Relaxed structures from a DFT study of Ag on Mo's site in MoSe2 (P63/mmc)

They can include metastable forms and reference structures, such as a clean host or a free molecule. Learned potentials proposed many of the starting structures, and made any amorphous part.

A periodic cell (1 Ag, 17 Mo and 36 Se atoms, charge -1, net moment 2 μB), relaxed in HSE06:
54
Lattice="9.916 0 0 4.958 8.5875 0 0 0 13.0926" pbc="T T T"
Se 4.997 0.902 1.531
Se 1.845 0.889 1.601
Se 8.15 0.961 1.649
Se 9.885 3.913 1.629
Se 8.297 6.687 1.597
Se 11.546 6.693 1.598
Se 3.256 3.81 1.676
Se 6.599 3.838 1.655
Se 4.956 6.703 1.659
Ag 9.939 1.499 3.266
Mo 3.461 1.838 3.266
Mo 6.468 1.916 3.283
Mo 4.94 4.784 3.275
Mo 8.222 4.858 3.277
Mo 11.518 4.869 3.279
Mo 6.713 7.575 3.276
Mo 9.928 7.645 3.275
Mo 13.146 7.603 3.269
Se 1.82 0.896 4.922
Se 8.144 0.967 4.903
Se 3.256 3.805 4.869
Se 6.598 3.845 4.903
Se 9.893 3.922 4.935
Se 4.953 6.704 4.888
Se 4.97 0.9 5.018
Se 8.299 6.686 4.954
Se 11.552 6.702 4.951
Se 3.306 1.918 8.185
Se 6.611 1.919 8.185
Se 9.917 1.918 8.181
Se 4.956 4.781 8.18
Se 8.264 4.777 8.18
Se 11.567 4.778 8.179
Se 6.609 7.64 8.184
Se 9.917 7.64 8.186
Se 13.222 7.643 8.183
Mo 1.656 0.966 9.82
Mo 4.962 0.966 9.821
Mo 8.27 0.967 9.819
Mo 3.308 3.83 9.82
Mo 6.613 3.832 9.819
Mo 9.919 3.83 9.82
Mo 4.96 6.69 9.82
Mo 8.266 6.687 9.819
Mo 11.573 6.687 9.82
Se 3.306 1.917 11.456
Se 6.613 1.919 11.454
Se 9.917 1.917 11.459
Se 4.956 4.78 11.459
Se 8.263 4.777 11.459
Se 11.567 4.777 11.46
Se 6.61 7.639 11.455
Se 9.917 7.637 11.454
Se 13.221 7.642 11.456

A periodic cell (1 Ag, 17 Mo and 36 Se atoms, charge +1, net moment 2 μB), relaxed in HSE06:
54
Lattice="9.916 0 0 4.958 8.5875 0 0 0 13.0926" pbc="T T T"
Se 8.294 6.697 1.543
Se 1.788 0.802 1.586
Se 4.972 0.94 1.611
Se 8.261 0.947 1.649
Se 6.591 3.818 1.634
Se 9.856 4.014 1.594
Se 4.946 6.657 1.631
Se 11.556 6.705 1.604
Se 3.245 3.785 1.66
Mo 3.338 1.823 3.274
Mo 6.568 1.912 3.265
Ag 10.157 2.056 3.286
Mo 4.929 4.751 3.269
Mo 8.18 4.904 3.273
Mo 11.511 4.851 3.273
Mo 6.68 7.488 3.265
Mo 9.91 7.633 3.269
Mo 13.195 7.581 3.264
Se 4.982 0.94 4.927
Se 8.277 0.955 4.867
Se 3.249 3.787 4.884
Se 6.59 3.815 4.905
Se 4.945 6.659 4.902
Se 11.562 6.711 4.934
Se 1.791 0.803 4.951
Se 9.856 4.037 4.964
Se 8.29 6.703 4.996
Se 3.301 1.905 8.181
Se 6.608 1.906 8.181
Se 9.914 1.906 8.18
Se 4.95 4.766 8.181
Se 8.255 4.768 8.184
Se 11.565 4.769 8.18
Se 6.604 7.629 8.185
Se 9.915 7.634 8.184
Se 13.218 7.633 8.18
Mo 1.653 0.956 9.817
Mo 4.959 0.958 9.816
Mo 8.266 0.957 9.816
Mo 3.303 3.817 9.816
Mo 6.607 3.817 9.817
Mo 9.916 3.818 9.815
Mo 4.955 6.678 9.816
Mo 8.263 6.681 9.816
Mo 11.571 6.681 9.816
Se 8.257 4.768 11.447
Se 6.604 7.628 11.449
Se 9.916 7.632 11.448
Se 3.302 1.905 11.452
Se 6.609 1.905 11.453
Se 9.914 1.907 11.452
Se 4.95 4.766 11.451
Se 11.564 4.769 11.451
Se 13.218 7.632 11.452

A periodic cell (1 Ag, 17 Mo and 36 Se atoms, charge -2, net moment 1 μB), relaxed in HSE06 with forces of up to 0.13 eV/Å left:
54
Lattice="9.916 0 0 4.958 8.5875 0 0 0 13.0926" pbc="T T T"
Se 1.832 0.867 1.549
Se 4.954 0.931 1.598
Se 8.109 0.917 1.58
Se 9.913 3.905 1.641
Se 8.296 6.684 1.601
Se 11.552 6.69 1.605
Se 3.284 3.822 1.663
Se 6.617 3.838 1.657
Se 4.955 6.722 1.665
Ag 9.931 1.514 3.265
Mo 3.379 1.882 3.274
Mo 6.503 1.904 3.273
Mo 4.948 4.793 3.274
Mo 8.253 4.858 3.28
Mo 11.546 4.853 3.276
Mo 6.712 7.599 3.269
Mo 9.923 7.621 3.275
Mo 13.136 7.616 3.275
Se 3.284 3.82 4.886
Se 6.613 3.837 4.895
Se 9.911 3.918 4.926
Se 4.958 6.724 4.88
Se 8.291 6.693 4.949
Se 11.553 6.688 4.944
Se 1.823 0.878 4.991
Se 4.955 0.931 4.95
Se 8.119 0.918 4.957
Se 3.306 1.918 8.181
Se 6.61 1.919 8.182
Se 9.917 1.917 8.181
Se 4.957 4.781 8.179
Se 8.265 4.777 8.177
Se 11.566 4.778 8.177
Se 6.611 7.641 8.181
Se 9.916 7.642 8.182
Se 13.22 7.642 8.18
Mo 1.659 0.964 9.82
Mo 4.962 0.967 9.821
Mo 8.266 0.966 9.82
Mo 3.307 3.829 9.82
Mo 6.615 3.83 9.82
Mo 9.919 3.83 9.82
Mo 4.96 6.691 9.82
Mo 8.266 6.687 9.82
Mo 11.573 6.687 9.82
Se 3.306 1.917 11.46
Se 6.612 1.917 11.46
Se 9.917 1.917 11.459
Se 4.958 4.78 11.46
Se 8.265 4.777 11.462
Se 11.568 4.777 11.462
Se 6.612 7.64 11.459
Se 9.918 7.639 11.457
Se 13.221 7.641 11.459

A periodic cell (1 Ag, 17 Mo and 36 Se atoms, net moment 3 μB), relaxed in HSE06:
54
Lattice="9.916 0 0 4.958 8.5875 0 0 0 13.0926" pbc="T T T"
Se 1.814 0.88 1.581
Se 4.976 0.918 1.58
Se 8.16 0.937 1.62
Se 9.884 3.922 1.624
Se 4.958 6.69 1.649
Se 8.29 6.694 1.599
Se 11.541 6.678 1.608
Se 3.277 3.818 1.661
Se 6.619 3.834 1.662
Ag 9.917 1.532 3.253
Mo 3.391 1.875 3.268
Mo 6.518 1.899 3.282
Mo 4.945 4.779 3.276
Mo 11.542 4.837 3.288
Mo 8.262 4.86 3.282
Mo 6.688 7.585 3.274
Mo 9.919 7.637 3.276
Mo 13.158 7.6 3.264
Se 1.78 0.892 4.928
Se 8.163 0.949 4.929
Se 3.281 3.813 4.894
Se 6.617 3.835 4.899
Se 4.953 6.696 4.892
Se 11.556 6.704 4.943
Se 4.959 0.917 4.969
Se 9.89 3.947 4.952
Se 8.288 6.701 4.954
Se 3.306 1.916 8.185
Se 6.612 1.917 8.185
Se 9.918 1.917 8.183
Se 4.957 4.78 8.183
Se 8.264 4.778 8.183
Se 11.568 4.778 8.181
Se 6.61 7.64 8.185
Se 9.916 7.64 8.187
Se 13.223 7.641 8.185
Mo 1.656 0.965 9.82
Mo 4.963 0.965 9.82
Mo 8.27 0.966 9.82
Mo 3.309 3.829 9.819
Mo 6.614 3.83 9.819
Mo 9.92 3.829 9.82
Mo 4.961 6.689 9.821
Mo 8.267 6.688 9.82
Mo 11.573 6.688 9.819
Se 3.307 1.917 11.454
Se 6.613 1.917 11.454
Se 9.917 1.917 11.457
Se 4.957 4.778 11.457
Se 8.263 4.777 11.457
Se 11.568 4.777 11.456
Se 6.611 7.639 11.454
Se 9.917 7.638 11.453
Se 13.221 7.641 11.456

The host's own cell (MoSe2), relaxed in DD-RSH-CAM with the lattice held:
{"group": "P6_3/mmc", "cell": {"a": 3.305, "c": 13.093}, "sites": [["Mo", "2c", "1/3", "2/3", 0.25], ["Se", "4f", "1/3", "2/3", 0.6248]]}

A periodic cell (1 Ag, 17 Mo and 36 Se atoms, charge +1), relaxed in DD-RSH-CAM:
54
Lattice="9.916 0 0 4.958 8.5875 0 0 0 13.0926" pbc="T T T"
Se 1.725 0.813 1.607
Se 4.968 0.953 1.617
Se 9.897 4.106 1.564
Se 4.962 6.587 1.619
Se 8.277 6.727 1.559
Se 11.555 6.738 1.593
Se 8.316 0.883 1.659
Se 3.243 3.772 1.658
Se 6.644 3.785 1.655
Mo 3.296 1.805 3.265
Mo 6.604 1.856 3.277
Ag 9.683 2.203 3.292
Mo 4.948 4.707 3.272
Mo 8.25 4.928 3.277
Mo 11.543 4.877 3.271
Mo 6.619 7.48 3.267
Mo 13.24 7.52 3.271
Mo 9.909 7.659 3.272
Se 1.714 0.817 4.923
Se 8.301 0.875 4.902
Se 4.956 0.952 4.928
Se 3.241 3.767 4.881
Se 6.641 3.79 4.897
Se 4.964 6.589 4.919
Se 9.899 4.114 4.988
Se 8.272 6.734 4.982
Se 11.558 6.738 4.953
Se 3.308 1.901 8.184
Se 6.617 1.9 8.183
Se 9.922 1.906 8.184
Se 4.961 4.76 8.185
Se 8.264 4.767 8.188
Se 11.575 4.768 8.186
Se 6.613 7.627 8.187
Se 9.921 7.632 8.188
Se 13.229 7.629 8.186
Mo 1.661 0.953 9.822
Mo 4.967 0.955 9.82
Mo 8.275 0.955 9.821
Mo 3.313 3.812 9.822
Mo 6.618 3.811 9.82
Mo 9.924 3.818 9.82
Mo 4.967 6.673 9.821
Mo 8.27 6.68 9.821
Mo 11.579 6.681 9.821
Se 3.309 1.901 11.46
Se 6.617 1.901 11.458
Se 9.922 1.907 11.458
Se 4.962 4.759 11.457
Se 8.264 4.767 11.453
Se 11.574 4.768 11.455
Se 6.613 7.626 11.456
Se 9.922 7.631 11.454
Se 13.229 7.628 11.456

A periodic cell (1 Ag, 17 Mo and 36 Se atoms, net moment 1 μB), relaxed in DD-RSH-CAM with forces of up to 0.12 eV/Å left:
54
Lattice="9.916 0 0 4.958 8.5875 0 0 0 13.0926" pbc="T T T"
Se 1.833 0.843 1.587
Se 4.967 0.906 1.575
Se 8.147 0.939 1.627
Se 9.889 3.955 1.613
Se 4.957 6.693 1.648
Se 8.301 6.685 1.58
Se 11.536 6.683 1.593
Se 3.27 3.81 1.663
Se 6.611 3.829 1.655
Ag 9.937 1.541 3.264
Mo 3.4 1.863 3.272
Mo 6.513 1.898 3.276
Mo 4.943 4.776 3.275
Mo 11.537 4.847 3.278
Mo 8.24 4.877 3.28
Mo 6.703 7.553 3.272
Mo 9.916 7.619 3.275
Mo 13.143 7.583 3.271
Se 1.821 0.85 4.947
Se 8.153 0.944 4.917
Se 3.272 3.807 4.888
Se 6.609 3.829 4.899
Se 4.957 6.696 4.897
Se 4.964 0.905 4.973
Se 9.889 3.966 4.95
Se 8.299 6.69 4.97
Se 11.541 6.689 4.956
Se 3.305 1.911 8.185
Se 6.611 1.911 8.185
Se 9.917 1.91 8.182
Se 4.956 4.774 8.181
Se 8.261 4.771 8.183
Se 11.568 4.771 8.181
Se 6.609 7.632 8.185
Se 9.916 7.634 8.187
Se 13.222 7.636 8.184
Mo 1.656 0.959 9.821
Mo 4.962 0.959 9.821
Mo 8.27 0.961 9.82
Mo 3.309 3.823 9.82
Mo 6.612 3.824 9.82
Mo 9.919 3.822 9.82
Mo 4.961 6.683 9.82
Mo 8.267 6.681 9.82
Mo 11.574 6.682 9.82
Se 3.306 1.911 11.456
Se 6.612 1.91 11.456
Se 9.917 1.91 11.459
Se 4.956 4.773 11.459
Se 8.262 4.77 11.457
Se 11.568 4.771 11.458
Se 6.61 7.632 11.455
Se 9.917 7.632 11.454
Se 13.221 7.635 11.457

A periodic cell (1 Ag, 17 Mo and 36 Se atoms, charge -1, net moment 4 μB), relaxed in DD-RSH-CAM with forces of up to 0.21 eV/Å left:
54
Lattice="9.916 0 0 4.958 8.5875 0 0 0 13.0926" pbc="T T T"
Se 1.815 0.876 1.555
Se 4.962 0.93 1.605
Se 8.124 0.917 1.563
Se 9.899 3.933 1.601
Se 8.283 6.691 1.608
Se 11.558 6.693 1.619
Se 3.278 3.813 1.661
Se 6.621 3.829 1.658
Se 4.956 6.7 1.656
Ag 9.92 1.605 3.262
Mo 3.366 1.869 3.275
Mo 6.537 1.889 3.272
Mo 4.947 4.778 3.275
Mo 8.268 4.848 3.278
Mo 11.545 4.834 3.277
Mo 6.678 7.605 3.273
Mo 9.917 7.634 3.275
Mo 13.167 7.622 3.273
Se 4.966 0.93 4.944
Se 3.28 3.812 4.891
Se 6.62 3.826 4.892
Se 4.956 6.702 4.891
Se 8.282 6.695 4.943
Se 11.56 6.696 4.932
Se 1.81 0.879 4.991
Se 8.133 0.922 4.976
Se 9.898 3.941 4.957
Se 3.306 1.915 8.183
Se 6.611 1.915 8.183
Se 9.917 1.915 8.182
Se 4.957 4.778 8.181
Se 8.264 4.776 8.179
Se 11.567 4.777 8.178
Se 6.61 7.638 8.183
Se 9.916 7.639 8.184
Se 13.222 7.641 8.181
Mo 1.658 0.963 9.82
Mo 4.962 0.965 9.82
Mo 8.268 0.964 9.82
Mo 3.308 3.828 9.819
Mo 6.615 3.828 9.819
Mo 9.92 3.829 9.819
Mo 4.961 6.689 9.82
Mo 8.266 6.686 9.82
Mo 11.574 6.687 9.819
Se 3.306 1.915 11.458
Se 6.612 1.915 11.457
Se 9.917 1.916 11.458
Se 4.958 4.777 11.458
Se 8.264 4.775 11.46
Se 11.568 4.776 11.46
Se 6.611 7.638 11.457
Se 9.917 7.637 11.455
Se 13.221 7.639 11.457

A periodic cell (1 Ag, 17 Mo and 36 Se atoms, charge -2, net moment 3 μB), relaxed in DD-RSH-CAM with forces of up to 0.15 eV/Å left:
54
Lattice="9.916 0 0 4.958 8.5875 0 0 0 13.0926" pbc="T T T"
Se 1.848 0.88 1.559
Se 4.98 0.915 1.557
Se 8.12 0.942 1.588
Se 9.897 3.914 1.614
Se 8.293 6.684 1.605
Se 11.559 6.701 1.607
Se 3.256 3.803 1.68
Se 6.601 3.835 1.653
Se 4.957 6.712 1.663
Ag 9.948 1.557 3.266
Mo 3.429 1.823 3.275
Mo 6.485 1.9 3.274
Mo 4.939 4.785 3.274
Mo 8.23 4.854 3.277
Mo 11.52 4.866 3.276
Mo 6.704 7.601 3.273
Mo 9.93 7.641 3.275
Mo 13.155 7.627 3.274
Se 3.257 3.804 4.87
Se 6.599 3.835 4.896
Se 9.896 3.92 4.945
Se 4.956 6.713 4.885
Se 8.291 6.687 4.946
Se 11.56 6.7 4.942
Se 1.843 0.884 4.984
Se 4.981 0.915 4.992
Se 8.127 0.946 4.953
Se 3.307 1.916 8.181
Se 6.611 1.917 8.182
Se 9.917 1.917 8.18
Se 4.956 4.78 8.179
Se 8.265 4.776 8.175
Se 11.566 4.777 8.175
Se 6.61 7.639 8.181
Se 9.915 7.641 8.183
Se 13.22 7.643 8.178
Mo 1.659 0.963 9.82
Mo 4.962 0.966 9.822
Mo 8.267 0.965 9.82
Mo 3.306 3.828 9.82
Mo 6.614 3.83 9.82
Mo 9.919 3.831 9.82
Mo 4.96 6.691 9.82
Mo 8.264 6.684 9.819
Mo 11.574 6.686 9.819
Se 3.305 1.915 11.46
Se 6.613 1.916 11.46
Se 9.917 1.916 11.46
Se 4.956 4.779 11.46
Se 8.264 4.775 11.463
Se 11.566 4.776 11.463
Se 6.611 7.638 11.459
Se 9.916 7.636 11.456
Se 13.22 7.641 11.459

A periodic cell (1 Ag, 17 Mo and 36 Se atoms, charge -3, net moment 2 μB), relaxed in DD-RSH-CAM with forces of up to 0.17 eV/Å left:
54
Lattice="9.916 0 0 4.958 8.5875 0 0 0 13.0926" pbc="T T T"
Se 1.781 0.892 1.594
Se 4.966 0.93 1.577
Se 8.129 0.872 1.558
Se 9.922 3.942 1.592
Se 8.299 6.692 1.588
Se 11.54 6.692 1.572
Se 3.29 3.813 1.661
Se 6.62 3.823 1.651
Se 4.973 6.72 1.673
Ag 9.781 1.807 3.274
Mo 3.407 1.874 3.273
Mo 6.516 1.881 3.267
Mo 4.955 4.782 3.27
Mo 8.254 4.867 3.265
Mo 11.577 4.885 3.271
Mo 6.731 7.603 3.273
Mo 9.923 7.627 3.27
Mo 13.117 7.583 3.27
Se 3.291 3.816 4.882
Se 6.625 3.822 4.882
Se 9.926 3.94 4.948
Se 4.972 6.718 4.871
Se 1.787 0.887 4.957
Se 4.97 0.928 4.963
Se 8.133 0.876 4.97
Se 8.303 6.683 4.95
Se 11.541 6.694 4.968
Se 3.309 1.91 8.172
Se 6.613 1.91 8.175
Se 9.92 1.913 8.174
Se 4.961 4.775 8.172
Se 8.267 4.772 8.17
Se 11.57 4.772 8.168
Se 6.612 7.636 8.171
Se 9.917 7.638 8.176
Se 13.225 7.638 8.172
Mo 1.664 0.957 9.815
Mo 4.965 0.963 9.819
Mo 8.269 0.961 9.816
Mo 3.309 3.822 9.816
Mo 6.617 3.822 9.815
Mo 9.923 3.829 9.816
Mo 4.966 6.685 9.816
Mo 8.265 6.682 9.815
Mo 11.577 6.681 9.814
Se 3.306 1.909 11.463
Se 6.616 1.91 11.461
Se 9.921 1.911 11.456
Se 4.961 4.773 11.459
Se 8.265 4.771 11.461
Se 11.57 4.772 11.461
Se 6.614 7.638 11.46
Se 9.919 7.631 11.456
Se 13.224 7.637 11.457

A periodic cell (1 Ag, 17 Mo and 36 Se atoms, charge -4, net moment 1 μB), relaxed in DD-RSH-CAM with forces of up to 0.19 eV/Å left:
54
Lattice="9.916 0 0 4.958 8.5875 0 0 0 13.0926" pbc="T T T"
Se 1.8 0.815 1.519
Se 9.879 4.034 1.509
Se 4.961 0.935 1.588
Se 8.283 6.702 1.584
Se 11.56 6.708 1.6
Se 8.263 0.954 1.669
Se 3.273 3.795 1.678
Se 6.629 3.8 1.662
Se 4.953 6.692 1.667
Mo 3.367 1.828 3.274
Mo 6.519 1.849 3.27
Ag 10.299 2.136 3.263
Mo 4.953 4.762 3.273
Mo 8.254 4.896 3.269
Mo 11.531 4.86 3.268
Mo 6.7 7.554 3.277
Mo 9.912 7.642 3.274
Mo 13.141 7.582 3.284
Se 8.252 0.947 4.895
Se 3.27 3.797 4.866
Se 6.634 3.799 4.876
Se 4.955 6.686 4.893
Se 11.552 6.694 4.949
Se 1.799 0.82 5.026
Se 4.965 0.934 4.959
Se 9.874 4.019 5.024
Se 8.288 6.694 4.963
Se 3.312 1.906 8.171
Se 6.622 1.908 8.17
Se 9.924 1.914 8.178
Se 4.962 4.776 8.176
Se 8.269 4.775 8.171
Se 11.573 4.776 8.17
Se 6.614 7.636 8.169
Se 9.917 7.641 8.178
Se 13.231 7.648 8.163
Mo 1.67 0.953 9.818
Mo 4.969 0.967 9.822
Mo 8.272 0.958 9.818
Mo 3.31 3.818 9.818
Mo 6.621 3.821 9.817
Mo 9.923 3.836 9.82
Mo 4.966 6.689 9.819
Mo 8.262 6.68 9.818
Mo 11.586 6.687 9.814
Se 3.31 1.907 11.468
Se 6.628 1.908 11.472
Se 9.923 1.914 11.459
Se 4.964 4.772 11.46
Se 8.266 4.774 11.465
Se 11.574 4.778 11.464
Se 6.617 7.637 11.467
Se 9.923 7.631 11.457
Se 13.228 7.643 11.466

A periodic cell (1 Ag, 17 Mo and 36 Se atoms, charge -5), relaxed in DD-RSH-CAM with forces of up to 0.17 eV/Å left:
54
Lattice="9.916 0 0 4.958 8.5875 0 0 0 13.0926" pbc="T T T"
Se 1.792 0.806 1.529
Se 9.868 4.036 1.518
Se 4.974 0.941 1.59
Se 8.284 6.704 1.607
Se 11.575 6.718 1.601
Se 8.253 0.951 1.655
Se 3.264 3.789 1.672
Se 6.616 3.813 1.655
Se 4.958 6.68 1.668
Mo 3.371 1.829 3.275
Mo 6.528 1.882 3.268
Ag 10.305 2.135 3.263
Mo 4.942 4.756 3.274
Mo 8.247 4.882 3.267
Mo 11.532 4.867 3.268
Mo 6.685 7.557 3.28
Mo 9.922 7.642 3.274
Mo 13.172 7.572 3.286
Se 8.247 0.938 4.907
Se 3.259 3.794 4.872
Se 6.623 3.811 4.877
Se 4.96 6.669 4.9
Se 8.289 6.695 4.941
Se 1.799 0.809 5.021
Se 4.981 0.94 4.955
Se 9.861 4.015 5.01
Se 11.565 6.701 4.951
Se 3.311 1.909 8.166
Se 6.625 1.904 8.165
Se 9.924 1.916 8.178
Se 4.965 4.777 8.171
Se 8.267 4.775 8.168
Se 11.573 4.774 8.168
Se 6.614 7.632 8.165
Se 9.921 7.641 8.177
Se 13.227 7.648 8.155
Mo 1.674 0.948 9.816
Mo 4.968 0.972 9.821
Mo 8.268 0.955 9.817
Mo 3.311 3.818 9.818
Mo 6.621 3.815 9.817
Mo 9.922 3.843 9.821
Mo 4.961 6.693 9.819
Mo 8.261 6.679 9.818
Mo 11.588 6.681 9.815
Se 3.309 1.908 11.471
Se 6.628 1.906 11.48
Se 9.925 1.914 11.458
Se 4.966 4.775 11.464
Se 8.261 4.775 11.468
Se 11.577 4.776 11.468
Se 6.617 7.637 11.469
Se 9.925 7.635 11.459
Se 13.225 7.647 11.471

A periodic cell (1 Ag, 17 Mo and 36 Se atoms, charge -3), relaxed in DD-RSH-CAM with forces of up to 0.10 eV/Å left:
54
Lattice="9.916 0 0 4.958 8.5875 0 0 0 13.0926" pbc="T T T"
Se 8.046 0.817 1.481
Se 1.784 0.909 1.563
Se 4.952 0.952 1.628
Se 3.347 3.843 1.637
Se 8.299 6.688 1.592
Se 11.546 6.656 1.611
Se 6.668 3.809 1.669
Se 9.941 3.888 1.651
Se 4.979 6.731 1.659
Ag 9.65 1.764 3.274
Mo 3.367 1.945 3.257
Mo 6.554 1.874 3.289
Mo 4.994 4.793 3.27
Mo 11.628 4.824 3.278
Mo 8.3 4.872 3.283
Mo 6.723 7.613 3.26
Mo 9.905 7.616 3.27
Mo 13.143 7.598 3.259
Se 1.713 0.94 4.886
Se 4.922 0.95 4.914
Se 3.344 3.842 4.9
Se 6.66 3.818 4.889
Se 4.978 6.738 4.87
Se 8.29 6.704 4.95
Se 11.557 6.672 4.928
Se 9.948 3.953 4.972
Se 8.027 0.82 5.084
Se 3.309 1.912 8.172
Se 6.615 1.907 8.169
Se 9.922 1.911 8.175
Se 4.966 4.777 8.176
Se 8.272 4.774 8.169
Se 11.573 4.772 8.165
Se 6.615 7.642 8.171
Se 9.921 7.64 8.175
Se 13.223 7.638 8.167
Mo 1.665 0.958 9.816
Mo 4.967 0.965 9.817
Mo 8.265 0.957 9.814
Mo 3.311 3.822 9.815
Mo 6.623 3.819 9.815
Mo 9.927 3.828 9.813
Mo 4.967 6.69 9.815
Mo 8.268 6.685 9.814
Mo 11.581 6.682 9.812
Se 3.308 1.91 11.464
Se 6.616 1.906 11.463
Se 9.921 1.913 11.453
Se 4.968 4.774 11.454
Se 8.272 4.771 11.457
Se 11.574 4.772 11.457
Se 6.618 7.641 11.462
Se 9.924 7.634 11.453
Se 13.223 7.638 11.458

A periodic cell (1 Ag, 17 Mo and 36 Se atoms, charge -3), relaxed in DD-RSH-CAM with forces of up to 0.20 eV/Å left:
54
Lattice="9.916 0 0 4.958 8.5875 0 0 0 13.0926" pbc="T T T"
Se 8.09 0.843 1.507
Se 1.793 0.887 1.554
Se 4.96 0.937 1.594
Se 9.93 3.959 1.588
Se 8.293 6.691 1.597
Se 11.548 6.683 1.597
Se 3.306 3.82 1.653
Se 6.654 3.807 1.669
Se 4.964 6.712 1.662
Mo 6.552 1.843 3.274
Ag 9.737 1.827 3.277
Mo 3.396 1.877 3.262
Mo 4.972 4.776 3.27
Mo 8.295 4.867 3.28
Mo 11.589 4.867 3.276
Mo 6.703 7.611 3.258
Mo 9.911 7.632 3.27
Mo 13.132 7.61 3.27
Se 1.768 0.903 4.943
Se 4.947 0.937 4.941
Se 3.308 3.816 4.885
Se 6.647 3.808 4.879
Se 4.97 6.717 4.872
Se 8.285 6.705 4.942
Se 11.549 6.688 4.947
Se 8.076 0.85 5.043
Se 9.93 3.986 4.988
Se 3.308 1.91 8.172
Se 6.614 1.906 8.17
Se 9.922 1.911 8.178
Se 4.963 4.776 8.176
Se 8.268 4.774 8.169
Se 11.572 4.772 8.167
Se 6.613 7.639 8.17
Se 9.918 7.638 8.177
Se 13.223 7.639 8.166
Mo 1.666 0.955 9.817
Mo 4.964 0.965 9.818
Mo 8.265 0.956 9.815
Mo 3.309 3.82 9.816
Mo 6.621 3.818 9.815
Mo 9.924 3.83 9.814
Mo 4.964 6.689 9.816
Mo 8.264 6.682 9.816
Mo 11.58 6.681 9.813
Se 3.308 1.909 11.465
Se 6.616 1.906 11.465
Se 9.921 1.912 11.453
Se 4.965 4.772 11.455
Se 8.268 4.771 11.46
Se 11.572 4.772 11.459
Se 6.615 7.637 11.463
Se 9.921 7.632 11.454
Se 13.222 7.637 11.46

A periodic cell (1 Ag, 17 Mo and 36 Se atoms, charge -1), relaxed in DD-RSH-CAM:
54
Lattice="9.916 0 0 4.958 8.5875 0 0 0 13.0926" pbc="T T T"
Se 1.828 0.897 1.623
Se 4.958 0.918 1.577
Se 8.093 0.923 1.623
Se 6.6 3.86 1.638
Se 9.885 3.863 1.646
Se 11.528 6.647 1.601
Se 8.311 6.671 1.592
Se 3.316 3.848 1.65
Se 4.967 6.746 1.657
Ag 9.892 1.462 3.27
Mo 3.415 1.941 3.277
Mo 6.482 1.962 3.275
Mo 4.962 4.822 3.275
Mo 8.233 4.844 3.273
Mo 11.586 4.806 3.28
Mo 6.746 7.59 3.272
Mo 9.918 7.61 3.274
Mo 13.115 7.586 3.271
Se 1.823 0.901 4.922
Se 8.101 0.933 4.91
Se 3.319 3.848 4.906
Se 6.602 3.86 4.91
Se 9.887 3.869 4.915
Se 4.966 6.749 4.888
Se 11.532 6.655 4.948
Se 4.958 0.914 4.972
Se 8.309 6.671 4.955
Se 3.307 1.919 8.184
Se 6.611 1.92 8.185
Se 9.917 1.918 8.179
Se 4.958 4.784 8.18
Se 8.265 4.778 8.179
Se 11.567 4.777 8.177
Se 6.612 7.64 8.184
Se 9.918 7.643 8.184
Se 13.221 7.642 8.183
Mo 1.657 0.967 9.82
Mo 4.962 0.967 9.822
Mo 8.269 0.968 9.82
Mo 3.309 3.832 9.82
Mo 6.615 3.833 9.82
Mo 9.92 3.829 9.819
Mo 4.962 6.692 9.82
Mo 8.269 6.688 9.82
Mo 11.574 6.687 9.819
Se 3.306 1.919 11.457
Se 6.612 1.919 11.457
Se 9.917 1.917 11.46
Se 4.958 4.782 11.459
Se 8.265 4.776 11.461
Se 11.567 4.776 11.46
Se 6.613 7.641 11.456
Se 9.918 7.638 11.456
Se 13.221 7.642 11.458

A periodic cell (1 Ag, 17 Mo and 36 Se atoms, charge -1), relaxed in DD-RSH-CAM:
54
Lattice="9.916 0 0 4.958 8.5875 0 0 0 13.0926" pbc="T T T"
Se 1.821 0.88 1.587
Se 4.964 0.911 1.567
Se 8.14 0.934 1.627
Se 9.898 3.917 1.637
Se 8.297 6.695 1.59
Se 11.539 6.683 1.596
Se 3.281 3.825 1.662
Se 6.616 3.842 1.653
Se 4.955 6.71 1.659
Ag 9.926 1.494 3.268
Mo 3.406 1.886 3.272
Mo 6.492 1.914 3.276
Mo 4.949 4.789 3.274
Mo 11.543 4.849 3.277
Mo 8.247 4.871 3.276
Mo 6.716 7.577 3.274
Mo 9.922 7.624 3.274
Mo 13.134 7.595 3.271
Se 1.81 0.885 4.947
Se 8.143 0.939 4.917
Se 3.283 3.822 4.888
Se 6.615 3.842 4.898
Se 9.9 3.922 4.921
Se 4.954 6.711 4.888
Se 4.957 0.909 4.981
Se 8.298 6.696 4.96
Se 11.544 6.689 4.952
Se 3.306 1.918 8.184
Se 6.611 1.919 8.184
Se 9.916 1.918 8.181
Se 4.957 4.782 8.18
Se 8.264 4.778 8.179
Se 11.566 4.777 8.178
Se 6.61 7.639 8.184
Se 9.917 7.641 8.184
Se 13.221 7.642 8.182
Mo 1.656 0.966 9.82
Mo 4.962 0.966 9.821
Mo 8.268 0.967 9.82
Mo 3.308 3.831 9.819
Mo 6.614 3.832 9.82
Mo 9.92 3.83 9.82
Mo 4.961 6.69 9.821
Mo 8.267 6.688 9.82
Mo 11.573 6.687 9.82
Se 3.306 1.918 11.457
Se 6.612 1.918 11.457
Se 9.917 1.917 11.459
Se 4.957 4.78 11.46
Se 8.264 4.777 11.461
Se 11.568 4.777 11.461
Se 6.611 7.64 11.457
Se 9.918 7.638 11.456
Se 13.221 7.641 11.458
